{"compound": "Sr3In2O5F2", "space_group": "I4/mmm", "method": "r²SCAN", "shear modulus [GPa]": 36, "Young's modulus [GPa]": 96}
{"compound": "Cs2(N3)Cl", "space_group": "P4/mbm, #127", "method": "r2SCAN+rVV10", "shear modulus [GPa]": 10, "Young's modulus [GPa]": 27}
{"compound": "AgGa2Te3I", "space_group": "P1", "method": "r²SCAN", "shear modulus [GPa]": 13, "Young's modulus [GPa]": 33}
{"compound": "α-CdSO4", "method": "r²SCAN", "shear modulus [GPa]": 29, "Young's modulus [GPa]": 77}
{"compound": "Ti2NbPd", "space_group": "Fm-3m, #225", "method": "r²SCAN", "shear modulus [GPa]": 54, "Young's modulus [GPa]": 144}
{"compound": "La5Ag3", "space_group": "I4/mcm, #140", "method": "r²SCAN", "shear modulus [GPa]": 7, "Young's modulus [GPa]": 21}
{"compound": "ScV2O4", "space_group": "I41/amd, #141", "method": "r2SCAN+U", "shear modulus [GPa]": 51, "Young's modulus [GPa]": 140}
{"compound": "Li4RuH5", "space_group": "I4/m, #87", "method": "GGA-PBEsol", "shear modulus [GPa]": 38, "Young's modulus [GPa]": 92}
{"compound": "Fe5Ga2B2", "space_group": "Cmce, #64", "method": "r²SCAN", "shear modulus [GPa]": 43, "Young's modulus [GPa]": 118}
{"compound": "EuNi2Ga3", "space_group": "P6/mmm, #191", "method": "r²SCAN", "shear modulus [GPa]": 55.5, "Young's modulus [GPa]": 142}
{"compound": "zircon-type HfSiO4", "method": "r2SCAN+U", "shear modulus [GPa]": 114, "Young's modulus [GPa]": 296, "experimental value": "Young's modulus 297 GPa (powder, nanoindentation)"}
{"compound": "CaLaC", "space_group": "R3m, #160", "method": "r²SCAN", "shear modulus [GPa]": 13, "Young's modulus [GPa]": 34}
{"compound": "Th4Ge3Se", "space_group": "I4/mmm, #139", "method": "r²SCAN", "shear modulus [GPa]": 52, "Young's modulus [GPa]": 131}
{"compound": "La4MgMo2O12", "space_group": "P-1, #2", "method": "r2SCAN+U", "shear modulus [GPa]": 53, "Young's modulus [GPa]": 137}
{"compound": "SrFeSbO5", "space_group": "Pbam", "method": "r2SCAN+U", "shear modulus [GPa]": 60, "Young's modulus [GPa]": 155}
{"compound": "FeZrTaO6", "space_group": "P42nm", "method": "r2SCAN+U", "shear modulus [GPa]": 100, "Young's modulus [GPa]": 261}
{"compound": "MoMnPt6", "space_group": "P4/mmm", "method": "r²SCAN", "shear modulus [GPa]": 104, "Young's modulus [GPa]": 274}
{"compound": "Mg2SiO4", "space_group": "Cmc21, #36", "method": "r²SCAN", "shear modulus [GPa]": 103, "Young's modulus [GPa]": 261, "experimental value": "Mg2SiO4 (forsterite, Pnma): Young's modulus 201.39 GPa; Mg2SiO4 (α, olivine, Pnma): shear modulus 81.1 GPa (ultrasonic)"}
{"compound": "MgIn2SnN4", "space_group": "I-42m", "method": "r²SCAN", "shear modulus [GPa]": 59, "Young's modulus [GPa]": 156}
{"compound": "BaPd2In", "space_group": "Pmmn, #59", "method": "LDA", "shear modulus [GPa]": 20, "Young's modulus [GPa]": 53}
{"compound": "ZnGa2GeN4", "space_group": "I-42m, #121", "method": "r2SCAN+rVV10", "shear modulus [GPa]": 107, "Young's modulus [GPa]": 273}
{"compound": "Ba5Bi3O", "space_group": "I4/mcm, #140", "method": "r2SCAN+rVV10", "shear modulus [GPa]": 20, "Young's modulus [GPa]": 49}
{"compound": "Pt3PbSnSe2", "space_group": "R-3m, #166", "system": "ISPIN = 1", "method": "r2SCAN+rVV10", "shear modulus [GPa]": 12.9, "Young's modulus [GPa]": 36.6}
{"compound": "Cu3Cr3Te8", "space_group": "R-3m", "method": "r²SCAN", "shear modulus [GPa]": 20, "Young's modulus [GPa]": 54}
{"compound": "La2Zn2Cl", "space_group": "R-3m, #166", "method": "r²SCAN", "shear modulus [GPa]": 31, "Young's modulus [GPa]": 77}
{"compound": "pilsenite (Bi4Te3)", "method": "LDA", "shear modulus [GPa]": 26, "Young's modulus [GPa]": 64}
{"compound": "Mn2CoGe", "space_group": "Imm2, #44", "method": "r²SCAN", "shear modulus [GPa]": 44, "Young's modulus [GPa]": 117}
{"compound": "Hf3InN", "space_group": "Cmcm, #63", "method": "r²SCAN", "shear modulus [GPa]": 84, "Young's modulus [GPa]": 212}
{"compound": "LaTi6O12", "space_group": "C2/m", "method": "r²SCAN", "shear modulus [GPa]": 49, "Young's modulus [GPa]": 130}
{"compound": "ErSi", "space_group": "Cmcm, #63", "method": "r²SCAN", "shear modulus [GPa]": 72, "Young's modulus [GPa]": 175}
{"compound": "VCr2C2", "space_group": "Cmcm", "method": "GGA-PBEsol", "shear modulus [GPa]": 119, "Young's modulus [GPa]": 318}
{"compound": "TaRu3", "space_group": "P-6m2, #187", "method": "r²SCAN", "shear modulus [GPa]": 60, "Young's modulus [GPa]": 169}